Calculated properties

DFT-PBE run on BiNb2SbS4 [P-3m1], under biaxial strain of +1% in the (0001) plane finished: lattice constant a = 3.420 Å, lattice constant c = 17.37 Å, density = 6.087 g/cm³, mean distance to the nearest neighbour = 2.575 Å, shortest distance from Sb to its first shell of neighbours = 2.772 Å, longest distance from Sb to its first shell of neighbours = 2.772 Å
RPBE run on Ti2TaPd3Ge3 [Amm2] (remark: doubtful: it includes the strain energy of another functional's geometry) finished: formation energy = -0.53 eV/atom
rigid-ion Morse (force field) run on SnSi3O8 [C2] finished: volume = 14.8 Å³/atom
DFT (LDA) run on CoNi3Si8 [Pm-3m], +6.75% shear, axes [001] and [110] (remark: doubtful) finished: density of states within about 0.4 eV of the Fermi level = 0.216 states/eV per atom
DFT-PBE run on BiSbSe3, 2D form, under an in-plane biaxial strain of +0.75% finished: calculated band gap = 0.62 eV
PET-MAD-S 1.6+D3(BJ) (machine-learned potential) run on In4GaPSb4 [Cm], under biaxial strain of +2% in the (010) plane finished: energy relative to the unstrained cell = 7.025 meV/atom, mean in-plane stress, positive in tension = 1.789 GPa
DFT-PBEsol run on ScAlN2 [R-3m], on the lattice of InAlN2 finished: calculated band gap = 0.84 eV
rev-vdW-DF2 run on Ta2Nb4C3 [P-3m1], uniaxially strained by +1.5% along [1-100], zero transverse strain (remark: doubtful) finished: density of states within about 0.2 eV of the Fermi level = 0.367 states/eV per atom
DFT (LDA) run on InCuO [Cmme] (remark: doubtful: it includes the strain energy of another functional's geometry) finished: formation energy = -0.59 eV/atom
SevenNet-0 (machine-learned potential) run on strontium stannate [Imma] finished: volume = 13.8 Å³/atom; vs experiment: SrSnO3 (Pnma): volume 13.13 Å³/atom (diffraction)
PET-MAD-S 1.6 (machine-learned potential) run on NbMoTe3 [P2_1/m] finished: lowest optical phonon at the zone centre (negative if imaginary) = 65.16 cm⁻¹
r²SCAN+D3(BJ)-ATM run on NbPt3SSe7 [Pm] (remark: doubtful: it relaxed to a cell whose proportions differ from the given one's by over 8%) finished: formation energy = -0.54 eV/atom